Task: estimate the vdW-DF2 result for Na2Ti3O7 (space group P2_1/m, #11).
Answer: a 8.724 Å, cell length b 3.839 Å, unit cell dimension c 9.382 Å and unit-cell angle β 101.87 °

Q: What does revTPSS give for Ca3Ga3TaSi2O14 (space group P321, #150)?
A: The a is 8.118 Å and the unit cell dimension c is 5.011 Å.
Experiment gives it a = 8.098, c = 4.977 Å (single crystal, 100 K, single-crystal X-ray diffraction).

Task: estimate the DFT-PBE result for Lu5Sn3 (space group P6_3/mcm, #193).
Answer: a 8.766 Å and unit cell dimension c 6.378 Å

Task: estimate the HSEsol result for BaGa4Se7 (space group Pc, #7).
Answer: a 7.602 Å, cell length b 6.500 Å, unit cell dimension c 14.698 Å and unit-cell angle β 120.92 °
Experimentally, BaGa4Se7 (Pc) has a = 7.625, b = 6.511, c = 14.702 Å (X-ray diffraction, on the paper's own axes).

Q: What does DFT-r2SCAN give for YCu (space group Pm-3m, #221)?
A: The a is 3.463 Å.
In experiments on it, a = 3.477 Å (CsCl type).

Task: estimate the r2SCAN0 result for Sr2SnSe5 (space group P21212).
Answer: a 12.099 Å, cell length b 16.708 Å and unit cell dimension c 8.717 Å
In the lab, it shows a = 12.057, b = 16.583, c = 8.639 Å (293 K, diffraction, on the paper's own axes).

Q: What does r2SCAN+rVV10 give for CuP2 (space group P2_1/c, #14)?
A: The a is 5.754 Å, the cell length b is 4.776 Å, the unit cell dimension c is 7.480 Å and the unit-cell angle β is 112.61 °.
Measurements on CuP2 (P21/c) find a = 5.8, b = 4.806, c = 7.526 Å (X-ray diffraction, on the paper's own axes).

Task: estimate the DFT-r2SCAN result for ε-TeI4.
Answer: a 17.383 Å and unit cell dimension c 12.085 Å
In experiments on it, a = 16.12, c = 11.2 Å (tetragonal, X-ray diffraction).

Q: What does optB86b-vdW give for L12 TaRh3 (space group Pm-3m)?
A: The a is 3.868 Å.
Measurements on it find a = 3.86 Å (L1_2).

Q: What does DFT-r2SCAN give for AuCl3 (space group P2_1/c, #14)?
A: The a is 6.687 Å, the cell length b is 11.167 Å, the unit cell dimension c is 6.555 Å and the unit-cell angle β is 113.77 °.
In the lab, it shows a = 6.57, b = 11.04, c = 6.44 Å (X-ray cell quoted from Acta Cryst. 11, on the paper's own axes).

Q: What does BLYP give for body-centered cubic V?
A: The a is 3.025 Å.
In experiments on V (Im-3m), a = 3.039 Å (293 K).

Q: What does HSE06+D3 give for CaC2-type CeC2?
A: The a is 3.820 Å and the unit cell dimension c is 6.417 Å.
Experiment gives it a = 3.878, c = 6.488 Å (diffraction).

Task: estimate the rev-vdW-DF2 result for GdPt2 (space group Fd-3m).
Answer: a 7.680 Å
As measured, GdPt2 (Fd-3m) has a = 7.577 Å (C15 Cu2Mg type).

Task: estimate the DFT-PBE result for MoSi2-type OsAl2.
Answer: a 3.183 Å and unit cell dimension c 8.338 Å
As measured, it has a = 3.162, c = 8.302 Å (MoSi2 type).

Q: What does r2SCAN+rVV10 give for γ-Si3N4 (space group Fd-3m)?
A: The a is 7.723 Å.
Experimentally, it has a = 7.735 Å (cubic spinel (c-Si3N4), 300 K, synchrotron x-ray powder diffraction).

Q: What does DFT-HSE06 give for YNiC2 (space group Amm2, #38)?
A: The a is 3.585 Å, the cell length b is 4.469 Å and the unit cell dimension c is 5.994 Å.
In the lab, YNiC2 (Amm2) shows a = 3.573, b = 4.508, c = 6.035 Å (orthorhombic CeNiC2-type, Amm2 setting, powder XRD, on the paper's own axes).

Task: estimate the r2SCAN0 result for Rb3Nb2AsSe11 (space group Cc).
Answer: a 15.213 Å, cell length b 13.554 Å, unit cell dimension c 10.151 Å and unit-cell angle β 99.29 °

Task: estimate the revTPSS result for rocksalt TiN (space group Fm-3m, #225).
Answer: a 4.231 Å
In experiments on TiN (Fm-3m), a = 4.244 Å.

Q: What does LAK give for hcp Cd (space group P6_3/mmc, #194)?
A: The a is 3.043 Å and the unit cell dimension c is 6.282 Å.
When it is measured, a = 2.96, c = 5.63 Å (hexagonal).

Q: What does DFT-PBEsol give for FeSi-type PtAl?
A: The a is 4.868 Å.
In the lab, it shows a = 4.866 Å (FeSi type).

Task: estimate the revPBE result for HoIr (space group Pm-3m, #221).
Answer: a 3.429 Å
In experiments on it, a = 3.383 Å (CsCl type).

Task: estimate the AM05 result for YbCl2 (space group Pbca).
Answer: a 6.646 Å, cell length b 13.069 Å and unit cell dimension c 6.863 Å
As measured, it has a = 6.7, b = 13.18, c = 6.96 Å (diffraction, on the paper's own axes).

Q: What does DFT-HSE06 give for tetragonal U3Si?
A: The a is 6.055 Å and the unit cell dimension c is 8.481 Å.
In the lab, it shows a = 6.03, c = 8.696 Å (δ, tetragonal).

Q: What does MS2 give for orthorhombic BaI2 (space group Pnma)?
A: The a is 8.931 Å, the cell length b is 5.348 Å and the unit cell dimension c is 10.740 Å.
As measured, it has a = 8.922, b = 5.304, c = 10.695 Å (quoted from Brackett et al., on the paper's own axes).

Task: estimate the r2SCAN0 result for matlockite-type PbBrF.
Answer: a 4.167 Å and unit cell dimension c 7.719 Å
In the lab, it shows a = 4.19, c = 7.61 Å (E0_1 type).

Task: estimate the DFT-r2SCAN result for zincblende InP (space group F-43m, #216).
Answer: a 5.906 Å
Experiment gives it a = 5.868 Å (300 K).

Task: estimate the vdW-DF-cx result for CdI2-type TiCl2.
Answer: a 3.228 Å and unit cell dimension c 6.347 Å
Experimentally, TiCl2 (P-3m1) has a = 3.561, c = 5.875 Å.

Task: estimate the r2SCANh result for Li2B4O7 (space group I4_1cd, #110).
Answer: a 9.424 Å and unit cell dimension c 10.448 Å
Measurements on it find a = 9.479 Å.

Task: estimate the BLYP result for Magnéli phase V5O9.
Answer: a 5.567 Å, cell length b 7.115 Å, unit cell dimension c 8.492 Å, lattice angle α 69.43 °, unit-cell angle β 75.26 ° and interaxial angle gamma 70.74 °
In experiments on V5O9 (P-1), a = 5.47 Å (four-circle X-ray diffraction, on the paper's own axes).

Task: estimate the optB86b-vdW result for CeIr2 (space group Fd-3m).
Answer: a 7.581 Å
Measurements on CeIr2 (Fd-3m) find a = 7.571 Å (C15 Cu2Mg type).

Q: What does PBE0 give for TeCl4 (space group C2/c, #15) (remark: it relaxed far from the starting structure)?
A: The a is 18.659 Å, the cell length b is 10.589 Å, the unit cell dimension c is 17.476 Å and the unit-cell angle β is 114.04 °.

Task: estimate the DFT-r2SCAN result for CsGeB3O7 (space group Pna2_1, #33).
Answer: a 9.592 Å, cell length b 9.866 Å and unit cell dimension c 7.030 Å
As measured, it has a = 9.542, b = 9.823, c = 7.009 Å (293 K, diffraction, on the paper's own axes).